(01-11) Dy2O2S surface (space group No. 164) by HSE06, as a correction to r2SCAN+rVV10 (remark: 4f levels left out) -> ionisation energy by HSE06 at the most stable face 6.03 eV, electron affinity by HSE06 1.94 eV
(102) Cd3BeS4 surface (space group No. 121) by r2SCAN+rVV10 -> semilocal electron affinity 4.26 eV, semilocal ionisation energy 6.40 eV
(0001) alpha-Ta2C surface by the study of adsorption in HSE06 (starting from r2SCAN's structures) -> adsorption energy of O by HSE06 -2.619 eV
InSb3S6 (space group No. 36) by HSE06+D3 -> calculated least direct gap 2.02 eV, calculated band gap with spin-orbit coupling 1.88 eV, density 4.59 g/cm³, energy above competing phases 117 meV/atom
InGaSnO5 (space group No. 10) by the study of doping limits (r2SCAN, against HSE06's band edges) -> n-type doping limit below the conduction-band bottom -0.17 eV, p-type doping limit above the valence-band top 2.46 eV
LuNiO3 (space group No. 62) by r2SCAN+rVV10 -> net moment 0.2 μB per atom
RbPbPS4 (space group P212121) by DFT-HSE06 -> calculated band gap 3.3 eV
YCrO4 (space group I41/amd) by DFT-r2SCAN -> volume 13 Å³ per atom [expt.: volume = 13.17 Å³/atom (diffraction)]
(210) ScCu surface (space group No. 62) by DFT-r2SCAN -> surface energy 1.4 J/m²
GdNi2Ge2 (space group I4/mmm), (105) surface by DFT-r2SCAN -> work function 3.9 eV
Bi2SeS2 (space group No. 62) by DFT-HSE06 -> calculated band gap 1.6 eV
CaCu2S2 (space group No. 164) by DFT-HSE06 -> calculated band gap 2.4 eV
KCaBiCl6 (space group P-31c) by HSEsol -> calculated least direct gap 5.25 eV, density 2.88 g/cm³, energy above competing phases -2 meV/atom
Ag2GaTe3 (space group Cc) by DFT-r2SCAN -> energy of the cheapest swap of two unlike atoms 0.21 eV
NpNi4Pt (space group No. 216) by DFT-r2SCAN -> energy of formation -0.3 eV per atom
MoSi2O6 (space group C2/c), neutral Mo vacancy, Mo-rich by r2SCAN+U -> defect formation energy 7.1 eV
BaHgSe2 (space group No. 26) by DFT-HSE06 -> calculated least direct gap 1.64 eV, calculated band gap with spin-orbit coupling 1.50 eV [expt.: band gap = 1.56 eV (optical diffuse reflectance spectroscopy)]
Mg2Al2Se3S2 (space group No. 164) by a fit to the RPA's screening (on r2SCAN's bands) -> inverse range of the screening 1.21 Å⁻¹
(111) PrAuSb2 surface (space group No. 129) by r2SCAN+rVV10 -> surface energy 0.9 J/m²
(201) ordered Mg0.75Cd0.25S surface (space group No. 115) by r2SCAN+rVV10 (remark: may be polar) -> surface energy 0.9 J/m²
Sr2SnSe4 (space group No. 40) by DFT-HSE06 -> calculated band gap 2.9 eV
HoFe2Ge2 (space group No. 139) by DFT-r2SCAN -> bulk modulus 116 GPa
(211) antiperovskite La3InN surface by DFT-r2SCAN -> surface energy 1.0 J/m²
Fe5Ge (space group P-3m1) by r2SCAN+rVV10 -> density 8.24 g/cm³, energy above competing phases 8 meV/atom, cohesive energy 4.85 eV/atom, states at Fermi level 0.59 per eV per atom
Pd6Au3Pb (space group No. 11) by DFT-r2SCAN -> shear modulus 34 GPa, Young's modulus 95 GPa
TaSe (space group R-3m) by r2SCAN+D4 -> calculated band gap 0.0 eV
BaCa2Al2Si2 (space group No. 71) by DFT-r2SCAN -> energy of formation -0.5 eV per atom
CdZn4Te4S (space group Imm2), neutral Cd vacancy, Cd-rich by r2SCAN+rVV10 -> defect formation energy 2.7 eV
Ag2BeSiTe4 (space group No. 82) by r2SCAN+rVV10 -> density 5.72 g/cm³, energy above competing phases 4 meV/atom, cohesive energy 3.29 eV/atom
Cs2SnAs2Se6 (space group No. 147) by vdW-DF3-opt2 -> energy of formation -0.6 eV per atom
Ho6Pd2In (space group No. 71) by DFT-r2SCAN -> energy of formation -0.6 eV per atom
chalcopyrite CuBSe2 (space group No. 122) by DFT-HSE06 -> complexity factor of the holes in HSE06 1.0, hole mass in HSE06, in the lightest direction 0.39 mₑ, hole mass in HSE06, in the heaviest direction 0.65 mₑ, least vertical distance from the holes' band to the next, near its edge, in HSE06 0.25 eV, assured complexity factor of the holes in HSE06 1.0, assured density-of-states mass of the holes in HSE06 0.52 mₑ